Simulation summary

crystal & space group & experiment & method & volume [Å³ per atom] \\
\hline
Br3 Cl3 Sb2 & #146 & - & PBE+D3 & 32.6 \\
As1 Cu1 Pt1 S2 & #36 & volume 17.45 Å³/atom (diffraction) & r2SCAN & 17.5 \\
Ca1 Rh4 Si6 & #187 & - & r2SCAN & 14.8 \\
Li2ThBr6 & P-31m & - & r2SCAN+rVV10 & 28.4 \\
Ca1 O6 W2 & #31 & - & r2SCAN & 12.6 \\
Au3 Cs2 Hg1 & #51 & - & r2SCAN+rVV10 & 30.4 \\
CsSnBr2Cl & P4/mmm & - & r2SCAN+rVV10 & 36.8 \\
NiCr2S4 & C2/m & - & r2SCAN & 16.1 \\
H6 Mg2 Ru1 & #148 & - & r2SCAN & 8.1 \\
K1 Pt2 Te2 & #194 & - & r2SCAN & 26.1 \\
SrS2 & I4/mcm & - & HSE06 & 24.0 \\
As1 F1 Ra1 Zn1 & #129 & - & r2SCAN+rVV10 & 22.3 \\
elpasolite Cs2NaScF6 & #225 & - & r2SCAN & 17.2 \\
LuPO4 (lutetium(III) phosphate) & #121 & LuPO4 (I41/amd): volume 11.40 Å³/atom (diffraction) & r2SCAN & 11.3 \\
In1 Te3 Y1 & #156 & - & optB86b-vdW & 35.5 \\
CuPt-ordered GaAlAs2 & - & - & r2SCAN & 22.8 \\